First-principles data

Crystal; Symmetry; Case; Functional; Remark; Result; experimental value
TiRuO4; Cmmm; -; PBE; -; "unit-cell edge length a 6.547 Å; b lattice parameter 6.664 Å; c lattice constant 2.967 Å; mass per unit volume 5.463 g/cm3; mean nearest-neighbor separation 1.972 Å; shortest interatomic contact 1.955 Å"; -
GaBSb2; P3m1; -; r²SCAN; -; D(E) averaged from about 0.4 eV below to about 0.4 eV above EF 0.080 states/eV per atom; -
ordered Zn0.5Cd0.5Ni2O4; F-43m; -; r²SCAN; -; magnetic moment per atom 0.29 μ_B/atom; -
ordered LiTa0.5Nb0.5O3; R3; -; revPBE; -; cell volume per atom 11.2 Å3/atom; -
orthorhombic PtSi; Pnma; (010) surface, 3.6 Å film; PBEsol; -; electron work function 5.05 eV; PtSi (Pnma): work function = 5.4 eV (approximate mid-value of reported values)
Au3InO2; R-3m; -; SevenNet-l3i5 (machine-learned potential); -; cell volume per atom 18.1 Å3/atom; -
In4Au; Ccce; (001) slab, 6.4 Å film; PBEsol; -; "mean nearest-neighbor separation 2.719 Å; z_max − z_min of the slab's atomic positions 4.918 Å; shortest interatomic contact 2.709 Å"; -
ordered Al0.5Ga0.5P; P-4m2; -; optB88-vdW; -; mixing energy relative to GaP and AlP in the F-43m structure 1.919 meV/atom; -
In2Sc2AlYN6; C2; -; PBEsol; doubtful: it includes the strain energy of another functional's geometry; ΔHf -1.08 eV/atom; -
GeSi5N8; Pm; neutral Si interstitial, 28-atom cell, from the pure elements; PBE; -; formation energy E_f 3.25 eV; -
ordered Sn0.125Ge0.375Si0.5C; R3m; -; PBEsol+D3; -; average electron effective mass 0.32 m_0; -
AlAg; P-6m2; (11-20) slab, 7.4 Å film; LDA; -; electron work function 4.44 eV; -
ordered Ge0.5Si0.5O2; P-421m; (001) slab, 11.1 Å film; PW91; -; VBM depth below vacuum 6.34 eV; -
brannerite-type Ti2ThO6; -; -; PBEsol; -; cell volume per atom 12.7 Å3/atom; volume = 12.86 Å³/atom (diffraction)
ordered Al0.25In0.75P0.5As0.5; Fmm2; -; r²SCAN; doubtful: it includes the strain energy of another functional's geometry; ΔHf -0.46 eV/atom; -
ordered Cu3Sn0.5Ge0.5; Pmm2; -; PBE; -; D(E) averaged from about 0.4 eV below to about 0.4 eV above EF 0.266 states/eV per atom; -
Ga2BSbP2; P1; -; r²SCAN; -; hole effective mass mh* harmonically averaged over directions 0.187 m_0; -
zinc-blende BiTl; -; (110) slab, 14.5 Å film; r²SCAN; -; "z_max − z_min of the slab's atomic positions 12.78 Å; shortest interatomic contact 2.965 Å"; -
AsTaO4; Pc; -; MACE-MPA-0 (machine-learned potential); -; cell volume per atom 13.5 Å3/atom; -
ordered Sn0.25Ge0.125Si0.625; Amm2; -; PET-OMat-S (machine-learned potential); -; "longitudinal wave velocity of the polycrystalline aggregate 5.606 km s⁻¹; transverse sound velocity vt of the polycrystalline aggregate 3.287 km s⁻¹; Debye characteristic temperature from elastic data 374.8 K"; -
Sn8PtPd; C222; (100) slab, 6.4 Å film; PBEsol; -; electron work function 4.14 eV; -
Sc2InGaO6; P-3m1; (10-10) surface, 8.7 Å film; rSCAN; doubtful: it includes the strain energy of another functional's geometry; E_surf 1.01 J m⁻²; -
olivine LiFeAsO4; Pnma; -; PBE+U; not the ground state; highest spin magnetic moment among all atomic sites 3.740 μB; -
AlN; -; (11-20) slab, 4.7 Å film; PBE; -; E_surf 2.31 J m⁻²; -
ordered W0.75Mo0.25Ge0.25Si1.75; Pm; point defect Al_Si (site 6 of 7), 7.14% Al; PBEsol; -; D(E) averaged from about 0.4 eV below to about 0.4 eV above EF 0.217 states/eV per atom; -
Mo2ZrO8; -; point defect Nb_Mo in a sheet, 25% Nb; PBEsol; doubtful; VBM depth below vacuum 8.47 eV; -
MgO; -; (001) slab, 12.6 Å film; HSE03; -; calculated lowest direct band-gap energy E_dir 4.744 eV; bulk MgO (rocksalt, Fm-3m): band gap = 7.5 eV (approximate value)
ordered In0.5Ga0.5Se; Pmn21; nanosheet, 2 layers; MACE-MPA-0+D3(BJ) (machine-learned potential); -; cleavage energy Ecl 0.29 J m⁻²; -
ordered Mg0.5Zn0.5O; P-4m2; point defect v_Zn (q = 0), 32-atom cell, from the pure elements; optB88-vdW; doubtful: it includes the strain energy of another functional's geometry; formation energy E_f 6.67 eV; -
Ga4Al2Tl6S3Se9; Cm; -; r²SCAN+D3(BJ); -; calculated band gap Eg 0.68 eV; -
α-Sn; Fd-3m; (111) slab, 11.5 Å film, hydrogen-capped; r²SCAN+SOC; doubtful: it includes the strain energy of another functional's geometry; surface formation energy with respect to the bulk and H2 molecules 0.395 J m⁻²; -
NbVC2; P-6m2; -; PET-OMat-S (machine-learned potential); -; single-crystal elastic constant C44 72.77 GPa; -